Nb4WSi5 (space group R-3m), with the lattice vectors of Hf4WSi5 by r²SCAN → density of states within about 0.2 eV of the Fermi level 0.658 states/eV per atom
Se (space group C2/m), at 3 GPa by r²SCAN → lattice constant a 6.737 Å, lattice constant b 3.751 Å, lattice constant c 5.188 Å, density 6.005 g/cm³, mean distance to the nearest neighbour 2.632 Å, shortest distance from Se to its first shell of neighbours 2.610 Å; vs experimental value: Se (phase not stated) at ambient pressure: density = 4.79 g/cm³ (at STP)
TiTaWMo (space group Cmm2), +1.6% biaxial strain in the (010) plane, other dimensions held by LDA → density of states within about 0.2 eV of the Fermi level 1.084 states/eV per atom, energy relative to the unstrained cell 11.93 meV/atom, mean in-plane stress, positive in tension 7.668 GPa
Nb3Al5 (space group Pmmm), +1.5% biaxial strain in the (001) plane, other dimensions held by PET-OMat-S (machine-learned potential) → energy relative to the unstrained cell 6.624 meV/atom, mean in-plane stress, positive in tension 4.125 GPa
lutetium hafnate pyrochlore by SevenNet-0 (machine-learned potential) → lowest optical phonon at the zone centre (negative if imaginary) -50.70 cm⁻¹
matlockite-type BaFI (space group P4/nmm), +1.6% uniaxial deformation along [100] by mBJ → calculated band gap 4.91 eV
TiWO5 (space group Amm2), +2.4% (010) biaxial strain by r²SCAN → energy relative to the unstrained cell 21.33 meV/atom, mean in-plane stress, positive in tension 10.48 GPa
cubic strontium titanium trioxide (space group Pm-3m), +0.8% (001) biaxial strain by PBE0 → calculated smallest direct gap 4.375 eV; vs experimental value: unstrained SrTiO3 (cubic perovskite, Pm-3m): smallest direct gap = 3.75 eV
Re3B (space group Cmcm) by GGA-PBE → longest distance from Re to its first shell of neighbours 2.247 Å
NbWS4 (space group P-6m2), biaxially strained by +3% in the (0001) plane, cell otherwise fixed by PBE+D3(BJ) → mean distance to the nearest neighbour 2.458 Å, shortest distance from Nb to its first shell of neighbours 2.471 Å, longest distance from Nb to its first shell of neighbours 2.471 Å
SrFe3Ge (space group P4/nmm) by GGA-PBE → energy of formation 0.13 eV/atom
AlN (space group F-43m), at 3 GPa by PW91 → volume 10.5 Å³/atom; vs experimental value: AlN (P63mc) at ambient pressure: volume = 10.43 Å³/atom (diffraction)
rock salt titanium(IV) carbide (space group Fm-3m) by r²SCAN → volume 10.2 Å³/atom; vs experimental value: volume = 10.13 Å³/atom (diffraction)
La2ScAlO6 (space group P4/mmm), at 8 GPa by CHGNet 0.3.0 (machine-learned potential) → volume 11.8 Å³/atom
cristobalite-type boron arsenate by LDA → bulk modulus 57 GPa; vs experimental value: bulk modulus = 49 GPa (powder, high-pressure X-ray diffraction)
ordered Sc0.8Al0.2N (space group R-3m), -1.5% uniaxial deformation along [11-20] by GGA-PBE → mean transverse strain 0.327 %
CsCl-type MnRh by GGA-PBEsol → density of states within about 0.2 eV of the Fermi level 0.783 states/eV per atom, mean Fermi velocity 3.837 10⁵ m/s, spin polarisation near the Fermi level 76.25 %, largest spin moment on one atom 3.381 μB; vs experimental value: MnRh (tetragonal CuAu (L1_0) type, P4/mmm): ordered moment = 2.3 μB (for Mn, 77 K, neutron diffraction)
Ag4PdNiSn2 (space group P-4m2), applied [001]–[110] shear of +3% by GGA-PBE → energy relative to the unstrained cell 2.288 meV/atom, shear stress 1.347 GPa
KBiSn2O6 (space group P4/mmm) by GGA-PBEsol (remark: doubtful) → hole mass (harmonic mean over directions) 1.573 m_e
Ni3Cu3Al2 (space group R-3m) by PET-OMat-S (machine-learned potential) (remark: without LO-TO splitting) → top optical phonon 314 cm-1
ordered LiFeP0.5As0.5 (space group P4mm) by GGA-PBEsol → density of states within about 0.2 eV of the Fermi level 0.570 states/eV per atom
Ge2As2Te5 (space group P-3m1), +1.5% uniaxial deformation along [11-20] by rev-vdW-DF2 → volume 27.8 Å³/atom
Ge (germanium) by GFN1-xTB (tight binding) → Vickers hardness (empirical estimate) 5.108 GPa, longitudinal speed of sound in a polycrystal 4.813 km/s, transverse speed of sound in a polycrystal 2.615 km/s, elastic Debye temperature 299.6 K; vs experimental value: microindentation hardness = 7.8 GPa, longitudinal speed of sound = 5400 m/s, transverse speed of sound = 3.1 km/s (293 K), Debye temperature = 374 K (pure)
AlBN2 (space group R3m) by GW (G0W0 from PBEsol) → calculated smallest direct gap 5.484 eV
ordered Hf0.25Zr0.5Ti0.25Se2 (space group R3m), at 4 GPa by GGA-PBEsol → lattice constant a 4.857 Å, lattice constant c 34.77 Å, density 7.299 g/cm³, mean distance to the nearest neighbour 2.610 Å, shortest distance from Se to its first shell of neighbours 2.497 Å, longest distance from Se to its first shell of neighbours 2.875 Å
PtZnSn2 (space group P-3m1) by GGA-PBE → energy of formation -0.27 eV/atom
ordered Cd0.25Zn0.75S (space group Pm), -1.6% (100) biaxial strain by PET-OMat-S (machine-learned potential) → volume 21.2 Å³/atom
Ti3VO8 (space group C2/m), applied [010]–[100] shear of +1.8% by GGA-PBE (remark: doubtful) → density of states within about 0.4 eV of the Fermi level 0.282 states/eV per atom, spin polarisation near the Fermi level 89.77 %
rutile niobium(IV) oxide (space group P4_2/mnm) by GGA-PBE → density of states within about 0.2 eV of the Fermi level 0.496 states/eV per atom
WO3 (tungstia) (space group Pm-3m), +1% (001) biaxial strain by GGA-PBEsol → density 6.881 g/cm³, mean distance to the nearest neighbour 1.909 Å, shortest distance from W to its first shell of neighbours 1.898 Å, longest distance from W to its first shell of neighbours 1.920 Å, strain normal to the (001) plane -0.139 %; vs experimental value: unstrained WO3 (P21/c): density = 7.27 g/cm³ (X-ray density)
Sb2V2P3Cl3 (space group Pmm2) by GGA-PBEsol → density of states within about 0.2 eV of the Fermi level 0.669 states/eV per atom, spin polarisation near the Fermi level 39.91 %, largest spin moment on one atom 1.713 μB
NbFe6Ge6 (space group P6/mmm) by TPSS → density of states within about 0.4 eV of the Fermi level 0.729 states/eV per atom, spin polarisation near the Fermi level -21.26 %, largest spin moment on one atom 2.119 μB; vs experimental value: ordered moment = 2.05 μB (for Fe, 2 K, powder neutron diffraction)